Experimentally, SrTiO3 (Pm-3m) has a density of 5.13 g/cm³ (synthetic). According to DFT-PBEsol, SrTiO3 (space group P4mm) has an a-axis length of 3.894 Å, a unit-cell parameter c of 3.905 Å, a calculated density of 5.146 g/cm³, a mean nearest-neighbour (NN) spacing of 2.080 Å, a minimum distance from Ti to its nearest neighbors of 1.894 Å and a maximum first-shell bond length around titanium of 2.011 Å.

At the DFT-PBEsol level, LaBiAl2O6 (space group R32) (at 7.5 GPa) shows an a-axis length of 5.293 Å, a unit-cell parameter c of 12.84 Å, a calculated density of 7.961 g/cm³ and a mean nearest-neighbour (NN) spacing of 1.985 Å.

At the rev-vdW-DF2 level, MnBi2Se2Te2 (space group R3m) shows an a-axis length of 4.195 Å, a unit-cell parameter c of 39.58 Å, a calculated density of 7.318 g/cm³, a mean nearest-neighbour (NN) spacing of 2.887 Å, a minimum distance from Te to its nearest neighbors of 2.916 Å and a maximum first-shell bond length around tellurium of 3.249 Å.

At the PBE+D3(BJ) level, ReSSe (space group P6₃mc, No. 186) shows an a-axis length of 3.131 Å, a unit-cell parameter c of 12.63 Å, a calculated density of 9.207 g/cm³, a mean nearest-neighbour (NN) spacing of 2.437 Å, a minimum distance from Se to its nearest neighbors of 2.581 Å and a maximum first-shell bond length around selenium of 2.581 Å.

According to DFT-PBEsol, ordered Ga₀.₁₂₅Al₀.₈₇₅N (space group Pmm2, No. 25) (uniaxial strain ε = +1.5% along [001]) has an a-axis length of 3.091 Å, a lattice parameter b of 6.181 Å, a unit-cell parameter c of 8.911 Å, a calculated density of 3.616 g/cm³, a mean nearest-neighbour (NN) spacing of 1.899 Å and a minimum distance from Ga to its nearest neighbors of 1.940 Å.

According to rVV10, ordered SnS₀.₅Se₀.₅ (space group Amm2, No. 38) (pressure: 1 GPa) has an a-axis length of 4.239 Å, a lattice parameter b of 4.216 Å, a unit-cell parameter c of 11.70 Å, a calculated density of 5.537 g/cm³, a mean nearest-neighbour (NN) spacing of 2.691 Å and a minimum distance from Sn to its nearest neighbors of 2.621 Å.

At the DFT-PBEsol level, Na₂ScBiSb (space group P4/nmm, No. 129) shows an a-axis length of 4.226 Å, a unit-cell parameter c of 16.94 Å, a calculated density of 4.628 g/cm³, a mean nearest-neighbour (NN) spacing of 3.038 Å, a minimum distance from Bi to its nearest neighbors of 2.999 Å and a maximum first-shell bond length around bismuth of 3.488 Å.

According to DFT-PBE, CdHgZn2S4 (space group P3m1) (-2% biaxial strain in the (0001) plane) has an a-axis length of 3.935 Å, a unit-cell parameter c of 13.51 Å, a calculated density of 5.243 g/cm³, a mean nearest-neighbour (NN) spacing of 2.421 Å, a minimum distance from Cd to its nearest neighbors of 2.512 Å and a maximum first-shell bond length around cadmium of 2.534 Å.

According to DFT (LDA), Mg₂PbSbBr₃ (space group P4/mmm, No. 123) has an a-axis length of 5.762 Å, a unit-cell parameter c of 5.968 Å, a calculated density of 5.173 g/cm³, a mean nearest-neighbour (NN) spacing of 2.881 Å, a minimum distance from Mg to its nearest neighbors of 2.881 Å and a maximum first-shell bond length around magnesium of 2.984 Å.

At the DFT-PBEsol level, a two-dimensional (2D) nanosheet of SnZnSSe (uniaxial strain εyy = +2%, y in-plane and ⊥ shortest lattice vector) shows an a-axis length of 3.903 Å, a lattice parameter b of 4.684 Å, a mean nearest-neighbour (NN) spacing of 2.399 Å, a separation of the outermost nuclei along the surface normal of 2.606 Å, a minimum distance from S to its nearest neighbors of 2.278 Å and a maximum first-shell bond length around sulfur of 2.278 Å.

In experiments on LaNi2P2 (I4/mmm), a = 4.014, c = 9.647 Å (room-temperature powder XRD). At the DFT-PBE level, LaNi₂P₂ (space group I4/mmm, No. 139) shows an a-axis length of 4.009 Å, a unit-cell parameter c of 9.651 Å, a calculated density of 6.812 g/cm³, a mean nearest-neighbour (NN) spacing of 2.470 Å, a minimum distance from Ni to its nearest neighbors of 2.311 Å and a maximum first-shell bond length around nickel of 2.311 Å.

According to DFT-PBEsol, VW₃Ge₂Si₆ (space group Cm, No. 8) (under biaxial strain of +2% in the (100) plane) has an a-axis length of 7.836 Å, a lattice parameter b of 4.635 Å, a unit-cell parameter c of 9.267 Å, a calculated density of 9.041 g/cm³, a mean nearest-neighbour (NN) spacing of 2.590 Å and a minimum distance from Ge to its nearest neighbors of 2.569 Å.